Formula  Space group  System  experimental value  Method  Result
wolfram  Im-3m, No. 229  -  a = 3.158 Å (bcc, 293 K), density 19.3 g/cm³ (bulk)  PBEsol  unit-cell parameter a 3.156 Å; volumetric mass density 19.42 g/cc; mean distance to the closest neighbouring atom 2.733 Å; mean interatomic distance between tungsten and its 8 nearest neighbouring atoms 2.733 Å
Heusler LiRhGa2  -  -  a = 6 Å (single crystal, 295 K, single-crystal X-ray diffraction)  PBEsol  unit-cell parameter a 5.991 Å; volumetric mass density 7.702 g/cc; mean distance to the closest neighbouring atom 2.594 Å
CsCl-type LuZn  -  -  a = 3.491 Å (diffraction)  PBEsol  unit-cell parameter a 3.434 Å; volumetric mass density 9.852 g/cc; mean distance to the closest neighbouring atom 2.974 Å
TlSe-type TlInTe2  I4/mcm  -  a = 8.48, c = 7.189 Å (tetragonal TlSe-type (B37), powder, X-ray diffraction)  PBEsol  unit-cell parameter a 8.405 Å; unit-cell parameter c 7.134 Å; volumetric mass density 7.571 g/cc; mean distance to the closest neighbouring atom 3.009 Å
rock-salt calcium monoselenide  Fm-3m, No. 225  -  a = 5.92 Å (cF8), density 3.8 g/cm³ (cubic, 298 K)  PBEsol  unit-cell parameter a 5.862 Å; volumetric mass density 3.925 g/cc; mean distance to the closest neighbouring atom 2.931 Å; shortest Ca–neighbor distance in the first coordination shell 2.931 Å; distance from Ca to its farthest first-shell neighbor 2.931 Å
alpha-quartz silicon dioxide  P3_121, No. 152  -1.5% biaxial strain in the (0001) plane  unstrained SiO2 (α-quartz, P3121): a = 4.913, c = 5.405 Å, density 2.648 g/cm³  PBEsol  unit-cell parameter a 4.884 Å; unit-cell parameter c 5.467 Å; volumetric mass density 2.650 g/cc; mean distance to the closest neighbouring atom 1.620 Å; shortest O–neighbor distance in the first coordination shell 1.620 Å; distance from O to its farthest first-shell neighbor 1.625 Å
rock-salt barium monoxide  Fm-3m, No. 225  at 3 GPa  BaO (NaCl type, Fm-3m) at ambient pressure: a = 5.539 Å (298 K); BaO (halite type, Fm-3m) at ambient pressure: density 6.02 g/cm³  PBEsol  unit-cell parameter a 5.424 Å; volumetric mass density 6.381 g/cc; mean distance to the closest neighbouring atom 2.712 Å; shortest Ba–neighbor distance in the first coordination shell 2.712 Å; distance from Ba to its farthest first-shell neighbor 2.712 Å; (V − V0)/V0 -3.494 %
rock-salt strontia  Fm-3m, No. 225  -1% biaxial strain in the (111) plane  unstrained SrO (cubic, Fm-3m): density 5.1 g/cm³ (298 K); unstrained SrO (rocksalt, Fm-3m): a = 5.16 Å (298 K)  PBEsol  unit-cell parameter a 5.112 Å; volumetric mass density 5.153 g/cc; mean distance to the closest neighbouring atom 2.556 Å; shortest O–neighbor distance in the first coordination shell 2.556 Å; distance from O to its farthest first-shell neighbor 2.556 Å; (111) out-of-plane strain 0.693 %
CsCl-type ruthenium monoaluminide  -  -2.25% biaxial strain in the (111) plane  unstrained RuAl (Pm-3m): a = 2.992 Å (quoted from Fleischer et al.); unstrained RuAl (CsCl type (B2), Pm-3m): density 7.87 g/cm³ (theoretical density)  PBEsol  unit-cell parameter a 2.948 Å; volumetric mass density 8.310 g/cc; mean distance to the closest neighbouring atom 2.530 Å; shortest Al–neighbor distance in the first coordination shell 2.530 Å; distance from Al to its farthest first-shell neighbor 2.619 Å; (111) out-of-plane strain 1.639 %
half-Heusler titanium nickel stannide  -  -  a = 5.931 Å (half-Heusler, synchrotron powder XRD), density 7.14 g/cm³ (AgAsMg type, powder, X-ray density)  PBEsol  unit-cell parameter a 5.868 Å; volumetric mass density 7.403 g/cc; mean distance to the closest neighbouring atom 2.541 Å; mean interatomic distance between titanium and its 4 nearest neighbouring atoms 2.541 Å
disodium telluride  Fm-3m, No. 225  -  a = 7.3 Å (diffraction), density 2.9 g/cm³  PBEsol  unit-cell parameter a 7.252 Å; volumetric mass density 3.022 g/cc; mean distance to the closest neighbouring atom 3.140 Å; mean interatomic distance between sodium and its 4 nearest neighbouring atoms 3.140 Å
Sc2GaN3  Immm, No. 71  -  -  PBEsol  unit-cell parameter a 3.111 Å; lattice parameter b 4.467 Å; unit-cell parameter c 9.221 Å; volumetric mass density 5.226 g/cc; mean distance to the closest neighbouring atom 2.169 Å